According to r2SCAN, Ca8Mg7Ge9O32 (space group P1) has an elastic shear modulus of 51 GPa and a modulus of elasticity in tension of 131 GPa.
At the r2SCAN level, CuAl2PN4 (space group I-4) shows a calculated bandgap of 2.47 eV.
According to r2SCAN, the (100) surface of SrRh2O4 (space group Pnma) (on: cation) has an E_ads(NH3) on a metal or metalloid ion of -1.60 eV.
At the r2SCAN level, Rb2Rh4SiAs3 (space group P-4m2) shows a magnetization M of 0.00 μB/atom.
According to r2SCAN, LaHfN2 (space group R-3m) has a density of 10.02 g/cm3, an E_hull (compound itself excluded from the hull) of -10 meV atom⁻¹, an atomization energy per atom of 6.74 eV per atom and a density of states at the Fermi energy of 0.27 per eV per atom.
According to r2SCAN, monoclinic AgTaO3 (space group C2/m, #12) has a density of 7.82 g/cm3, an E_hull (compound itself excluded from the hull) of -2 meV atom⁻¹ and an atomization energy per atom of 6.10 eV per atom. As measured, AgTaO3 (perovskite type) has a density of 9.244 g/cm³ (X-ray cell volume).
At the the RPA on parting layers (on PBEsol's orbitals, with r2SCAN+rVV10's spacing and relaxation) level, orthorhombic CrSCl (space group Pmmn, #59) shows an E_exf (RPA) of 14.1 meV/Å².
According to r2SCAN+rVV10, monoclinic MgIn4Te4 (space group C2/m, #12) has an E_form of -0.45 eV per atom.
At the r2SCAN level, monoclinic KCu3WS4 (space group P21, #4) shows a density of 4.28 g/cm3, an E_hull (compound itself excluded from the hull) of 32 meV atom⁻¹ and an atomization energy per atom of 4.26 eV per atom.
At the r2SCAN+rVV10 level, cubic SrPd (space group Fm-3m, #225) shows a volume per atom of 28.6 Å³ per atom.
At the HSE06+D3 level, tetragonal In2SbP (space group I-42d, #122) shows a calculated Eg^dir of 0.99 eV, a calculated electronic band gap Eg with SOC included of 0.86 eV, a density of 5.53 g/cm3 and an E_hull (compound itself excluded from the hull) of 22 meV atom⁻¹.
At the r2SCAN level, tetragonal V5Pd51In8 (space group I4mm, #107) (remark: the magnetic order is undecided) shows a magnetization M of 0.03 μB/atom.
At the r2SCAN level, SnSi2O6 (space group C2/c) shows a volume per atom of 12.1 Å³ per atom.
According to r2SCAN, orthorhombic Ni5Pt3 (space group Cmmm, #65) has a magnetization M of 0.69 μB/atom.
At the r2SCAN level, tetragonal TiZnGa2 (space group P4/mmm, #123) shows an E_form of -0.41 eV per atom.
At the DD-RSH-CAM with spin-orbit coupling level, hexagonal BTe (space group P63/mmc, #194) shows a calculated bandgap of 1.47 eV.
At the HSE06 level, monoclinic Na2NiGa6Al20O41 (space group C2/m, #12) (remark: the magnetic order is undecided) shows a magnetization M of 0.03 μB/atom.
According to HSE06, cubic Cu3P (space group Pm-3m, #221) has a volume per atom of 21.4 Å³ per atom. In experiments on Cu3P (P63cm), the volume is 12.61 Å³/atom (diffraction).
According to PBEsol, tetragonal CoNi2Rh2IrPt4 (space group P4mm, #99) (remark: the magnetic order is undecided) has a magnetization M of 0.00 μB/atom.
According to HSE06, orthorhombic LaBi2CuO4Br2 (space group Cccm, #66) has a calculated bandgap of 1.90 eV.
According to r2SCAN, the hexagonal Hf5Si3 (0001) surface (space group P63/mcm, #193) has a vacuum work function of 3.41 eV.
According to r2SCAN+rVV10, the monoclinic Sc8Co2Ru (2 0 1) surface (space group C2/m, #12) (NSP calculation) has a surface energy per unit area of 1.40 J/m2.
At the r2SCAN level, triclinic Lu6Pt14Cu7Be (space group P-1, #2) shows a magnetization M of 0.00 μB/atom.
According to r2SCAN, rhombohedral MgBeSiO4 (space group R3, #146) (NSP calculation) has a volume per atom of 10.4 Å³ per atom.